Computed values

NaAg2BiBr4Cl2 [P1] by GW (G₀W₀@r²SCAN) => theoretical electronic band gap 3.98 eV
MgZnSe2 [P-4m2], +0.75% shear strain between [100] and [001] by DD-r²SCANH => theoretical electronic band gap 3.41 eV
InGa2P2Sb [Imm2], -0.75% uniaxial strain along [010] by TASK => theoretical electronic band gap 1.03 eV
B2Cl3I3 [Pm] by GW (G₀W₀@HSE06) => theoretical electronic band gap 6.09 eV
ZrTiS3Se [Cm] by rVV10 (remark: doubtful: the gap is so narrow that the bands may be crossed or inverted) => theoretical electronic band gap 0.02 eV
ZrSn2O6 [P-31m] by mBJ => theoretical electronic band gap 4.88 eV
NbCr2C2N [Amm2] by rMS-RPBEl => theoretical electronic band gap 0.00 eV
ZnO2 [Pa-3], -3% biaxial strain in the (001) plane by AM05 => theoretical electronic band gap 2.20 eV; vs experiment: ZnO2 (Pa-3): band gap 4.6 eV (nanostructure, optical absorption)
TaNiSi [F-43m], +2% biaxial strain in the (001) plane, other dimensions held by HSE06 => theoretical electronic band gap 0.00 eV
TlScF6 [R-3], +1.2% uniaxial strain along [0001] by HSE06 => theoretical electronic band gap 6.08 eV
TaMoS3Te [P3m1], +2% biaxial strain in the (0001) plane by HSE06+D3(BJ) => theoretical electronic band gap 0.00 eV
ilmenite CdSnO3 [R-3] by HISS => theoretical electronic band gap 3.81 eV; vs experiment: band gap 3.07 eV (ilmenite)
InGaSSe [P63mc], +1.5% shear strain between [1-100] and [0001] by HISS => theoretical electronic band gap 2.01 eV
NaAlS2 [R-3m], on the lattice of AgAlS2 by HSE06 => theoretical electronic band gap 2.63 eV
Ti2MoC [C2/m] by revTPSS => theoretical electronic band gap 0.00 eV
Ti2MoAlN2 [Imm2], at 12 GPa by HISS => theoretical electronic band gap 0.00 eV
TiAlCo2 [P4/mmm] by PBEsol+DMFT => theoretical electronic band gap 0.00 eV
Mg3CdZn4Se8 [P3m1] by DD-r²SCANH => theoretical electronic band gap 2.68 eV
Ca4HfGe3O12 [P-1] by evGW0@r²SCAN => theoretical electronic band gap 5.67 eV
MgZnPb2Br8 [C2/m], -3% uniaxial strain along [010] by B1WC => theoretical electronic band gap 3.39 eV
ordered Mg0.25Zn0.75O [Cmmm] by HSE06 => theoretical electronic band gap 3.12 eV; vs experiment: Mg0.25Zn0.75O (alloy, wurtzite, P63mc): band gap 3.8 eV (film, 300 K, optical absorption)
GeSb3 [R-3m] by r²SCAN+rVV10 => theoretical electronic band gap 0.00 eV
ordered Ga0.5Al0.5O [R-3m], +2.4% uniaxial strain along [1-100] by AM05 => theoretical electronic band gap 0.00 eV
In4NP2As [P-4m2] by r²SCAN+rVV10 => theoretical electronic band gap 0.00 eV